Simulation summary

At the DFT-LDA level, RbScGeBr3Cl3 (P1) (remark: doubtful: it relaxed to a cell whose proportions differ from the given one's by over 8%) shows a reciprocal of the direction-averaged inverse hole effective mass of 1.618 m_0 and a RbScGeCl6–RbScGeBr6 mixing energy (P312 endmembers as reference) of -3.128 meV/atom. According to HSE06 hybrid DFT, Ti2VAlC2 (P63mc) has a calculated VBM–CBM gap of 0.00 eV. According to HSE06 hybrid DFT, YCdCu (I4mm) has an elastic stiffness c13 of 55.11 GPa, an elastic stiffness c33 of 90.17 GPa, an elastic stiffness c44 of 36.34 GPa, a Poisson's ratio νH in the Hill approximation of 0.295, a longitudinal sound speed in the polycrystalline material of 3.921 km/s and a polycrystalline transverse sound velocity of 2.115 km/s. According to r2SCAN meta-GGA, Re3N (P-6m2) has a unit-cell edge length a of 2.815 angstrom, a c of 7.122 angstrom, a volumetric mass density of 19.46 g/cm^3, a mean NN distance of 2.289 angstrom and an average distance from N to its 6 nearest neighbors of 2.154 angstrom. In the lab, it shows a = 2.811, c = 7.154 Å. According to rev-vdW-DF2, HfRh2Zn (Pmmm) (on the lattice of TaRh2Zn) has a calculated VBM–CBM gap of 0.00 eV. At the HSE06 hybrid DFT level, ZrSe (P63mc) (remark: doubtful: it includes the strain energy of another functional's geometry) shows an enthalpy of formation of -0.95 eV atom⁻¹. According to MGGAC, Ag2PbTiS2Se2 (C2) has a reciprocal of the direction-averaged inverse hole effective mass of 0.319 m_0. At the optB88-vdW level, Bi2S2BrI (Pmm2) (remark: doubtful: it relaxed to a cell whose proportions differ from the given one's by over 8%) shows a cell volume per atom of 33.3 Å³ per atom. At the HISS level, Zr2Ge (I4/mcm) shows a calculated VBM–CBM gap of 0.00 eV. At the HSE06+BSE level, Y2InTaO7 (Ama2) shows a binding energy E_bind of the lowest momentum-direct exciton of 0.610 eV and a RI at 589 nm (incl. excitons) of 2.125. According to PET-OMAD-S (machine-learned potential), HfZrIn (P63/mmc) has an incompressibility of 103 GPa. According to DFT (PBEsol), CaGeF6 (Fm-3m) has a Poisson's ratio νH in the Hill approximation of 0.318. At the HSE06 hybrid DFT level, TaO2F (Imma) (remark: doubtful: it includes the strain energy of another functional's geometry) shows an enthalpy of formation of -3.12 eV atom⁻¹. At the DFT (PBEsol) level, LiInSe2 (I41/amd) shows an enthalpy of formation of -0.77 eV atom⁻¹. At the DFT (PBEsol) level, CoAgTe4 (P2/m) shows a cell volume per atom of 23.9 Å³ per atom. According to DFT (PBEsol), A15 Fe (Pm-3n) (+1.2% biaxial strain in the (001) plane) has a DOS within ~0.2 eV of EF of 1.223 states/eV per atom, a spin polarisation of the electronic states near the Fermi level of 47.77 %, a largest local magnetic moment (spin contribution) of 2.167 μ_B, an energy relative to the unstrained structure of 4.634 meV/atom and a mean in-plane stress σ∥ (positive = tensile) of 5.529 GPa. Experimentally, unstrained Fe (γ (fcc), Fm-3m) has an ordered moment of 0.7 μB (for Fe, approximate, metastable γ-Fe at low temperature). At the rVV10 level, Ti2S3Te (P3m1) (remark: without LO-TO splitting) shows a highest-frequency Γ mode without LO–TO splitting of 356 cm^-1. At the PET-OMAD-S (machine-learned potential) level, PtAlGe (F-43m) shows a lowest Γ-point phonon frequency excluding acoustic modes (imaginary reported as negative) of 164.0 cm^-1. According to PET-OMat-S+D3(BJ) (machine-learned potential), Sr2SSe (P4/mmm) has a cell volume per atom of 28.5 Å³ per atom. At the DFT (PBEsol) level, NbWSi (Fmmm) shows an incompressibility of 246 GPa. According to PET-OMat-S (machine-learned potential), NiRh2Ga3 (P4/mmm) has an elastic stiffness c44 of 66.21 GPa, a Poisson's ratio νH in the Hill approximation of 0.384, a longitudinal sound speed in the polycrystalline material of 4.722 km/s, a polycrystalline transverse sound velocity of 2.047 km/s and a ΘD (elastic) of 288.9 K. According to r2SCAN meta-GGA, Ni3In (Pm-3m) (+1.2% uniaxial strain along [001]) has a DOS within ~0.2 eV of EF of 0.692 states/eV per atom, a mean carrier speed at the Fermi energy of 2.941 10⁵ m/s, a spin polarisation of the electronic states near the Fermi level of -64.08 %, a largest local magnetic moment (spin contribution) of 0.362 μ_B, an energy relative to the unstrained structure of 0.650 meV/atom and a uniaxial tensile stress (negative in compression) of 1.447 GPa. At the r2SCAN meta-GGA level, VPd3 (Pm-3m) shows a unit-cell edge length a of 3.877 angstrom, a volumetric mass density of 10.55 g/cm^3, a mean NN distance of 2.742 angstrom and an average distance from Pd to its 12 nearest neighbors of 2.742 angstrom. At the vdW-DF3-opt2 level, Au3InSb2 (I4/mmm) (+3.6% shear strain between [100] and [001]) shows a DOS within ~0.2 eV of EF of 0.423 states/eV per atom.